Calculated properties

PBE0@PBE gives monoclinic In3Ga2AlN6 [Cm, no. 8] a calculated energy band gap of 2.66 eV. DFT-PBE gives the (11-20) surface of rhombohedral Al2CS [R3m, no. 160] (6.8 Å film) a VBM depth below vacuum of 4.18 eV. DFT (LDA) gives rhombohedral WS2 an enthalpy of formation of -1.04 eV/atom. In experiments on WS2 (P63/mmc), the formation enthalpy is -62 kcal/mol, or -0.896 eV/atom (298 K). vdW-DF2 predicts that monoclinic Mg4HfZrO8 [C2/m, no. 12] has a calculated widest gap in the density of states around E_F of 4.012 eV and a calculated energy separation between the highest filled and lowest empty states of 4.012 eV. DFT-PBE gives the (10-10) surface of hexagonal ordered Sn0.5Si0.5C [P6_3mc, no. 186] (11.6 Å film) an electron affinity χ of 4.94 eV. optB88-vdW gives orthorhombic CoPd [Pmmm, no. 47] a magnetic moment per atom of 1.03 Bohr magnetons per atom. As measured, CoPd (phase not stated) has a saturation moment per atom of 1.16 μB. PBE+D3(BJ) predicts that a two-dimensional structure of rhombohedral Sb2S3 [R-3m, no. 166] (1 layer) has an average distance from each atom to its closest neighbor of 2.702 Å, a vertical distance between the top and bottom atoms of 6.511 Å and a cell length a of 3.864 Å. HSE06@PBE predicts that MgZnTe2 [R3m] has a calculated minimum vertical band gap of 2.195 eV. hybrid DFT (HSE06) predicts that a two-dimensional structure of Mo3SeS5 (remark: doubtful) has a VBM depth below vacuum of 6.05 eV. HSE06@PBE predicts that cubic ordered Mg0.25Zn0.75O [Pm-3m, no. 221] has a calculated widest gap in the density of states around E_F of 2.800 eV and a calculated energy separation between the highest filled and lowest empty states of 2.800 eV. In the lab, Mg0.25Zn0.75O (alloy, P63mc) shows a band gap of 3.83 eV (film, optical absorption). DFT (LDA) predicts that Sb incorporated on the Ge sublattice (Sb_Ge) (site 2 of 2) in tetragonal ordered Ge2.5Si0.5N4 [I-4, no. 82] (1 in 10) (remark: doubtful) has a total magnetization of the cell of 0.407 Bohr magnetons and a largest local spin magnetic moment μ_spin of 0.072 Bohr magnetons. PBEsol+D3 predicts that NaLiH4N2 [Fdd2] has an enthalpy of formation of -0.64 eV/atom. MACE-MPA-0 (machine-learned potential) gives a neutral Li interstitial in cubic SrTiO3 [Pm-3m] (40-atom cell, from the pure elements) a formation enthalpy of 0.55 eV. RPBE gives the (110) surface of chalcopyrite CuGaSe2 (8.0 Å film) an electron affinity χ of 3.86 eV. Measurements on CuGaSe2 (I-42d) find an electron affinity of 4 eV. DFT-PBEsol gives rhombohedral ordered GaP0.6As0.4 [R3m, no. 160] a polycrystalline transverse sound velocity of 3.248 km s⁻¹ and a Debye temperature from elastic constants of 388.2 K. PET-OMat-S+D3(BJ) (machine-learned potential) gives Bi2Sb2Se3Te3 [Pm] (remark: without LO-TO splitting) a highest optical phonon frequency at Γ of 171 cm⁻¹.